Calculated properties

Task: estimate the MS2 result for rhombohedral AlGa3Lu4O12 (space group R3, rhombohedral).
Answer: electron effective mass 0.33 electron masses

Task: estimate the DFT (PBEsol) result for monoclinic B4CoCr3FeMo (space group Pm, monoclinic) (remark: doubtful: it includes the strain energy of another functional's geometry).
Answer: energy of mixing from Mo4FeCoB4 and Cr4FeCoB4 in the P4/m structure 20.92 meV/atom

Q: What does DFT (r2SCAN) give for Si-site Ga (site 1 of 2) in monoclinic GeO8Si3 (space group C2, monoclinic) (1 out of 6)?
A: The lattice constant a is 7.163 Å, the lattice constant b is 7.133 Å, the lattice constant c is 6.919 Å, the mean distance from the doped site to its 4 nearest neighbours is 1.817 Å and the change in volume per atom is 2.538 %.

Task: estimate the DFT (LDA) result for an isolated sheet of trigonal CuI (space group P3m1, trigonal) (2L).
Answer: cleavage energy 0.15 J/m²

Task: estimate the DFT (PBE) result for TiFeSb (space group F-43m).
Answer: density of states within about 0.4 eV of the Fermi level 0.864 states/eV per atom, spin polarisation near the Fermi level -62.21 % and largest spin moment on one atom 1.385 μB

Q: What does DFT (r2SCAN) give for the hexagonal N4Nb3Ta (11-20) surface (space group P-6m2, hexagonal) (4.4 Å thick layer)?
A: The work function is 4.11 eV.

Q: What does DFT (LDA) give for the tetragonal Pb2STe (110) surface (space group P4/mmm, tetragonal) (6.3 Å thick layer)?
A: The electron affinity is 3.81 eV.

Q: What does DFT (PBEsol) give for a neutral V-on-Mg antisite in NaMgVO4 (space group Cmcm) (28-atom cell)?
A: The net spin moment of the cell is 3 μB.

Q: What does DFT (PBEsol) give for the cubic AsB (110) surface (15.2 Å thick layer)?
A: The electron affinity is 4.90 eV.

Q: What does BLYP give for the cubic AgW3 (111) surface (space group Pm-3m, cubic) (6.9 Å thick layer)?
A: The work function is 4.55 eV.

Task: estimate the DFT (r2SCAN) result for a neutral H interstitial in ThAu (space group Cmcm) (under +1.5% of biaxial strain in the (001) plane, 24-atom cell).
Answer: density of states within about 0.4 eV of the Fermi level 0.889 states/eV per atom

Q: What does DFT (PBE) give for orthorhombic MoO6W (space group Pmn21, orthorhombic)?
A: The hole mass (harmonic mean over directions) is 1.795 m_e.

Q: What does DFT (PBEsol) give for arsenopyrite-type FeSSb?
A: The lattice constant a is 5.975 Å, the lattice constant b is 5.843 Å, the lattice constant c is 5.960 Å, the density is 7.261 g/cm³, the mean distance to the nearest neighbour is 2.293 Å and the β of the conventional cell is 112.8 °.
Experiment gives it a = 6.049, b = 5.934, c = 6.051 Å (single crystal, single-crystal X-ray diffraction, on the paper's own axes) and a density of 6.72 g/cm³ (gudmundite).

Q: What does DFT (PBE) give for the (11-20) surface of PbSnSTe (space group R3m) (8.6 Å film)?
A: The ionization energy is 4.36 eV.

Q: What does DFT (PBEsol) give for Al substituting for Pt in Cs2PtI6 (space group Fm-3m) (1 in 4)?
A: The substitution energy is -1.38 eV.

Q: What does DFT (r2SCAN) give for a neutral O vacancy (site 1 of 4) in monoclinic AgFeMo2O8 (space group P2, monoclinic) (supercell of 24 atoms) (remark: not the ground state)?
A: The net spin moment of the cell is 8 μB and the largest spin moment on one atom is 3.550 μB.

Q: What does DFT (LDA) give for Se-site As (site 3 of 3) in trigonal SSe3Ta2 (space group P3m1, trigonal) (1 out of 12) (remark: doubtful)?
A: The density of states within about 0.4 eV of the Fermi level is 0.654 states/eV per atom.

Task: estimate the GFN1-xTB (tight binding) result for rhombohedral N4PbSi2 (space group R3m, rhombohedral).
Answer: elastic constant C44 113.0 GPa and highest zone-centre vibration of the computed cell 746.8 cm⁻¹

Task: estimate the DFT (PBEsol) result for the (11-20) surface of breithauptite (NiSb) (space group P63/mmc) (5.9 Å film).
Answer: density of states within about 0.4 eV of the Fermi level 0.677 states/eV per atom

Q: What does SevenNet-0 (machine-learned potential) give for the monoclinic GeNiPdSi (010) surface (space group P21/m, monoclinic) (5.2 Å thick layer)?
A: The surface energy is 0.98 J/m².

Q: What does PET-OMAD-S+D3(BJ) (machine-learned potential) give for an isolated sheet of rhombohedral GaInS2 (space group R3m, rhombohedral) (3L)?
A: The cleavage energy is 0.45 J/m².

Task: estimate the SevenNet-0 (machine-learned potential) result for Mn2Fe3 (space group C2/m).
Answer: bulk modulus 277 GPa
Experiment gives Mn2Fe3 (alloy, Fm-3m) a bulk modulus of 123 GPa (293 K, ultrasonic pulse-echo overlap).

Task: estimate the DFT (PBE) result for a neutral H interstitial in GeHf5N8 (space group I-4) (28-atom cell).
Answer: largest shift of a host atom 0.178 Å

Q: What does DFT (r2SCAN) give for a neutral Fe vacancy in cubic Fe4LaP12 (space group Im-3, cubic) (34-atom supercell, referenced to the pure elements) (remark: doubtful: it includes the strain energy of another functional's geometry)?
A: The formation energy is 3.74 eV.

Q: What does DFT (PBE) give for the (110) surface of NbNO (space group I41md) (9.7 Å film)?
A: The mean distance to the nearest neighbour is 1.888 Å, the distance between the film's outermost nuclei is 8.699 Å and the shortest distance between two atoms is 1.854 Å.

Task: estimate the DFT (PBE) result for V substituting for Mo (site 1 of 3) in MoSTe (space group Cm) (1 in 9) (remark: doubtful: it includes the strain energy of another functional's geometry).
Answer: substitution energy 0.19 eV

Q: What does DFT (PBE) give for the hexagonal Ni2SbTe2 (11-20) surface (space group P63/mmc, hexagonal) (3.9 Å thick layer)?
A: The density of states within about 0.4 eV of the Fermi level is 0.599 states/eV per atom.

Q: What does MS2 give for monoclinic Ge3Pd4Si (space group Pm, monoclinic) (remark: doubtful: it includes the strain energy of another functional's geometry)?
A: The formation energy is -0.51 eV per atom.

Q: What does LAK give for the hexagonal CsInO2 (11-20) surface (space group P63/mmc, hexagonal) (6.8 Å thick layer)?
A: The calculated band gap is 2.62 eV.

Q: What does PBEsol0 give for a neutral O vacancy (site 3 of 4) in a sheet of O5S3W4 (supercell of 36 atoms) (remark: doubtful)?
A: The ionization energy is 5.98 eV.

Task: estimate the PET-OMAD-S (machine-learned potential) result for a neutral Si-on-Ge antisite (next to 4 Si) in SnSi2Ge3 (space group P3m1) (24-atom cell, from the pure elements).
Answer: formation energy 0.05 eV

Task: estimate the SCAN result for Pt-site Ga (11-fold site) in orthorhombic Al3NbPt2 (space group Pmc21, orthorhombic) (1 out of 8).
Answer: density of states within about 0.4 eV of the Fermi level 0.428 states/eV per atom